1. GeSb2Se2Te2, sheet: DFT-PBEsol (remark: doubtful) ionisation energy 4.87 eV
2. MgGe2SnO5 (P3m1): SevenNet-l3i5 (machine-learned potential) (remark: doubtful: it includes the strain energy of another functional's geometry) ΔE_f -1.35 eV per atom
3. bismuth niobate (P-4m2, No. 115): DFT-PBEsol minimum optical phonon frequency ω_min at the Γ point (imaginary modes negative) -200.8 cm⁻¹
4. ordered Ge0.5Si0.5O2 (P321, No. 150): DFT-PBEsol (remark: doubtful) length of lattice vector c 8.910 Å, mean NN distance 1.665 Å
5. Li2TaSbO6 (R-3, No. 148): DFT-PBE volume 10.8 Å3/atom
6. TaW2MoS8 (tantalum tungsten molybdenum sulfide) (P3m1, No. 156): DFT-PBE (remark: doubtful) D(E) averaged from about 0.4 eV below to about 0.4 eV above E_F 0.172 states/eV per atom
7. Sn2CS2 (I4/mmm, No. 139): r2SCAN+rVV10 density 5.767 g cm⁻³, mean NN distance 2.396 Å, length of lattice vector a 4.780 Å, length of lattice vector c 7.902 Å, Sn-site bond length averaged over the 2 nearest neighbours 2.390 Å
8. ZrFeGe2 (zirconium iron germanide) (Immm, No. 71): DFT-PBE ΔE_f -0.52 eV per atom
9. TiNb2CN2 (I4mm, No. 107), +1.6% uniaxial deformation along [001], cell otherwise fixed: DFT-PBE D(E) averaged from about 0.2 eV below to about 0.2 eV above E_F 0.408 states/eV per atom, E_strained − E_unstrained 4.443 meV atom⁻¹, longitudinal stress in uniaxial tension (+) or compression (−) 8.087 GPa
10. GeBi3SbTe7 (P3m1): rVV10 volume 34.4 Å3/atom
11. Sc5Al2N7 (scandium aluminum nitride) (C2/m, No. 12): DFT-PBEsol calculated band-gap energy 0.26 eV
12. AgTe (silver telluride) (F-43m, No. 216): PBE+D3(BJ) D(E) averaged from about 0.2 eV below to about 0.2 eV above E_F 0.844 states/eV per atom, ⟨v_F⟩ 5.761 10⁵ m/s, single-crystal elastic constant C11 48.66 GPa, single-crystal elastic constant C12 50.95 GPa, single-crystal elastic constant C44 1.65 GPa
13. KLuAg8Sb4 (potassium lutetium silver antimonide) (C2/m, No. 12): DFT-PBE density 8.120 g cm⁻³, mean NN distance 2.896 Å, length of lattice vector a 16.88 Å, length of lattice vector b 4.597 Å, length of lattice vector c 8.563 Å, lattice angle β of the conventional cell 105.6 deg
14. CrTiTaN3 (P-3m1): PET-OMat-S (machine-learned potential) modulus of rigidity (Hill average) 115.9 GPa, VRH Young's modulus 300.7 GPa, single-crystal elastic constant C11 415.2 GPa, single-crystal elastic constant C12 155.9 GPa, single-crystal elastic constant C13 192.4 GPa, single-crystal elastic constant C33 319.2 GPa
15. orthorhombic TiNiSi (Pnma, No. 62): PET-OMAD-S (machine-learned potential) volume 12.8 Å3/atom [measured: volume = 13.19 Å³/atom (diffraction)]
16. Zr2SnPtS8 (zirconium tin platinum sulfide) (C2/c, No. 15): DFT-PBE density 4.485 g cm⁻³, mean NN distance 2.481 Å, length of lattice vector a 12.96 Å, length of lattice vector b 7.155 Å, length of lattice vector c 12.67 Å, lattice angle β of the conventional cell 108.4 deg
17. WVSe4 (tungsten vanadium selenide), 2D form, using the WMoSe4 cell parameters: vdW-DF-C09 D(E) averaged from about 0.2 eV below to about 0.2 eV above E_F 0.498 states/eV per atom, spin polarisation in the vicinity of the Fermi level -16.29 %, maximum spin magnetic moment on a single atom 0.661 μB
18. tetragonal chromium monoboride, under uniaxial strain of -1% in the [100] direction: DFT-PBEsol length of lattice vector c 15.56 Å, density 6.450 g cm⁻³, mean NN distance 1.948 Å, minimum distance from B to its nearest neighbors 1.760 Å, maximum distance from B to its first-shell neighbors 1.772 Å [measured: unstrained CrB (MoB type (low-temperature modification), I41/amd): a = 2.94, c = 15.72 Å; unstrained CrB (tetragonal, I41/amd): density = 6200 kg/m³]
19. Mn5CuSe6 (R-3): MACE-MPA-0 (machine-learned potential) (remark: not the ground state) single-crystal elastic constant C44 17.28 GPa, Poisson's ratio ν_H in the Hill approximation 0.346, polycrystalline P-wave velocity 3.790 km/s, transverse sound velocity v_t of the polycrystalline aggregate 1.837 km/s, θ_D^el 227.8 K
20. Cd2Mn2SeTe3 (Cm, No. 8), +4.5% biaxial strain in (001), no Poisson relaxation: DFT (LDA) magnetic moment per atom 1.25 μB per atom
21. Zr3W3C5 (Cm): MACE-MPA-0 (machine-learned potential) K_0 246 GPa
22. intermetallic Co3Cu4 (R-3m, No. 166), +2% equibiaxial strain in (0001): DFT-PBEsol magnetic moment per atom 0.67 μB per atom
23. CuAlC2O6 (R-3, No. 148), +0.75% equibiaxial strain in (0001): DFT-PBEsol volume 9.1 Å3/atom
24. BaPbAsI (Pmm2, No. 25): DFT-PBE length of lattice vector a 4.503 Å, length of lattice vector b 5.457 Å, length of lattice vector c 8.381 Å, density 4.405 g cm⁻³, mean NN distance 3.063 Å